crystal  space group  theory  volume per atom [Å³/atom]  experiment
Mg2IrSn  P63/mmc  DFT-r2SCAN  19.2  -
Ti10RhSb5  I422  DFT-r2SCAN  18.1  -
PbCo2(HPO4)(PO4)(OH)·H2O  P21/m  r²SCAN+U  10.1  volume 10.02 Å³/atom (296 K, diffraction)
Mn5Rh6Sn  Immm  DFT-r2SCAN  14.5  -
Cs6AuH3Br2  C2/m  r²SCAN+rVV10  38.5  -
Zr4AgAuC2  Amm2  DFT-r2SCAN  16.7  -
Y6GeSi2Se3  C2/m  DFT-r2SCAN  25.0  -
LiAgPtCl6  P-31c  DFT-r2SCAN  22.0  -
Ti3SIBr6  P3m1  r²SCAN+U+rVV10  28.0  -
CoIn8  P-62m  DFT-r2SCAN  23.5  -
TaVRu  I4mm  DFT-r2SCAN  14.9  -
La2Pd3AuSi4  P-4m2  DFT-r2SCAN  18.6  -
Sr4Bi2S  I4/mmm  r²SCAN+rVV10  37.4  -
UAmO4  R-3m  r²SCAN+U  13.4  -
LuMoO4Br  P-1  DFT-r2SCAN  17.2  -
RbCuCl2F  I4/mcm  r²SCAN+U  21.7  -
CsPbScF6  P312  DFT-r2SCAN  22.2  -
UBrCl2  Cmcm  r²SCAN+rVV10  25.6  -
Mn3RhIr12  P4/mmm  DFT-r2SCAN  14.0  -
PdGeS3  Cmc21  r²SCAN+rVV10  21.5  -
CuMg5Cl12  C2/m  r²SCAN+U+rVV10  21.8  -
BaCu2SiSeS3  P1  DFT-r2SCAN  22.9  -
Sc3Zr3FeTe2  P-62m  DFT-r2SCAN  21.8  -
Mg2Rh4AlGe  P4/mmm  DFT-r2SCAN  13.8  -
Na4ScPa3Te8  R-3m  r²SCAN+rVV10  30.7  -
YPdPtIn  P63mc  DFT-r2SCAN  20.2  -
HfTa5Ru6  Cmmm  DFT-r2SCAN  16.0  -
Ca2AgZn5  Cmcm  DFT-r2SCAN  19.9  -
ordered CaGa0.5Al0.5  P4/mmm  DFT-r2SCAN  24.9  -
VMnCo2  P4/mmm  DFT-r2SCAN  11.9  -
Ho2SiO4Se  Pbcm  DFT-r2SCAN  13.8  -
C15H12CuIN2O  P-1  r²SCAN+rVV10  10.9  -